[PET-OMAD-S (machine-learned potential)] ZrTi₄N₅ [I4/m]: volume = 9.8 Å³ per atom
[MEAM (force field)] hexagonal close-packed Ni, (101̄0) slab, 8.5 Å film: surface energy = 1.67 J/m² [experiment: Ni (Fm-3m): mean surface energy 1.81 J/m² (solid at melting point)]
[LDA] GeSb2S2Te2 [R3m], sheet, 2 layers: cleavage energy = 0.72 J/m²
[r2SCAN] rock salt GdS, neutral S self-interstitial, 32-atom cell (remark: not the ground state; doubtful): net spin moment of the cell = 113.2 μB
[r²SCAN+rVV10] WMo₃S₅Se₃ [Pm]: volume = 19.1 Å³ per atom
[PBE] Sc₄InN₅ [Immm], (010) slab, 6.8 Å film: ionization potential = 3.82 eV
[LDA+SOC] Na₆B₂Se₅S [P1] (remark: doubtful): hole mass (harmonic mean over directions) = 1.501 m_e
[PBE+D3(BJ)] NiPS₃ [C2/m], sheet, 1 layer (remark: not the ground state): density of states within about 0.2 eV of the Fermi level = 0.248 states/eV per atom, spin polarisation near the Fermi level = -5.77 %, largest spin moment on one atom = 1.209 μB
[PET-OMat-S (machine-learned potential)] Cs₂PdF₆ [Fm3̄m], (110) slab, 12.6 Å film: surface energy = 0.13 J/m²
[PBEsol] Ta₃SiC₄ [P4̄3m]: lattice constant a = 4.705 Å
[HSE06] ZrSSe [P3̄m1], sheet, 1 layer: calculated band gap = 1.34 eV [experiment: ZrSSe (P-3m1): band gap 1.46 eV (single crystal, n-type, approximate)]
[MACE-MPA-0 (machine-learned potential)] LiZn₃ [P6₃/mmc], neutral Zn monovacancy, 24-atom cell, Zn-rich: formation energy = 0.78 eV
[PBE] In₂NAs [R3m], neutral As self-interstitial, 28-atom cell: density of states within about 0.4 eV of the Fermi level = 0.233 states/eV per atom
[PBE] Sr₂HfSnO₆ [I4/m], (100) slab, 11.5 Å film: ionization potential = 5.99 eV
[PBEsol] tetragonal BaTiO₃, neutral Ti self-interstitial, under -1% of biaxial strain in the (001) plane, 40-atom cell, from the pure elements (remark: doubtful: it includes the strain energy of another functional's geometry): formation energy = 3.16 eV
[PBEsol] SrNi2As2 [I4/mmm], (101) surface, 11.4 Å film: mean distance to the nearest neighbour = 2.452 Å, distance between the film's outermost nuclei = 10.64 Å, shortest distance between two atoms = 2.273 Å
[MACE-MPA-0 (machine-learned potential)] SnSiGe₂ [Pmn2₁]: volume = 25.0 Å³ per atom
[PBE] Ti₂CN [R3̄m], (112̄0) slab, 4.5 Å film: surface energy = 3.29 J/m²
[PBEsol] YNi₂Si₂ [I4/mmm]: volume = 14.6 Å³ per atom [experiment: volume 14.97 Å³/atom (diffraction)]
[r2SCAN] K₂HCl [R3̄m], (112̄0) slab, 6.4 Å film: ionization potential = 4.02 eV
[rev-vdW-DF2] Hf₄NbC₅ [I4/mmm]: density of states within about 0.2 eV of the Fermi level = 0.205 states/eV per atom
[PET-OMat-S+D3(BJ) (machine-learned potential)] InGaAlSb₃ [Imm2], (010) slab, 6.7 Å film: surface energy = 0.65 J/m²
[PBEsol] K₂TaNbO₆ [P4/mmm]: mean electronic relative permittivity = 5.997, long-wavelength refractive index (mean over directions) = 2.449 [experiment: KTa0.5Nb0.5O3 (alloy): refractive index 2.275 (film, at 488 nm)]
[MACE-MPA-0 (machine-learned potential)] η-AuSn₄ [Ccce], (001) slab, 6.6 Å film: surface energy = 0.37 J/m²